Ge$_5$Si in Imm2, orthorhombic (+1.5% biaxial strain in the (001) plane) was studied in PET-OMAD-S (machine-learned potential), where its volume equals 22.6 Å³/atom.

Within DFT-PBEsol, Cr2O3 in R-3c is found to have a volume of 9.3 Å³/atom. When it is measured, the volume is 9.64 Å³/atom (diffraction).

Within EAM (force field), CoNiAl2 in P4/mmm (+1% biaxial strain in the (001) plane) is found to have a volume of 11.7 Å³/atom.

Al$_3$CuAg in P2/m, monoclinic (+1% uniaxial strain along [100]) was studied in DFT-PBEsol, where its volume equals 16.2 Å³/atom.

Within AM05, cubic SrHfO3 in Pm-3m is found to have a volume of 13.8 Å³/atom.

Within DFT-PBEsol, GaAlNAs in Pm, monoclinic is found to have a volume of 17.6 Å³/atom.

Within DFT-PBEsol, RbAu4In2 in I4/mcm (-0.8% uniaxial strain along [001]) is found to have a volume of 23.0 Å³/atom. Experimentally, unstrained RbAu4In2 (I4/mcm) has a volume of 23.06 Å³/atom (293 K, diffraction).

BiNaSSe in I4$_1$md, tetragonal (-1% biaxial strain in the (110) plane) was studied in PET-OMAD-S+D3(BJ) (machine-learned potential), where its volume equals 22.9 Å³/atom.

Within PBE+D3(BJ), CdI2-type platinum diselenide (-2% uniaxial strain along [1-100]) is found to have a volume of 19.7 Å³/atom. Experiment gives unstrained PtSe2 (P-3m1) a volume of 20.18 Å³/atom (diffraction).

Within DFT (r2SCAN), TiGe in F$\bar{4}$3m, cubic is found to have a volume of 24.7 Å³/atom.

Within DFT-PBE, ErZn5 in P6/mmm is found to have a volume of 17.5 Å³/atom. In the lab, it shows a volume of 17.54 Å³/atom (diffraction).

Within DFT (r2SCAN), TaHfC$_2$ in P4/mmm, tetragonal is found to have a volume of 11.7 Å³/atom.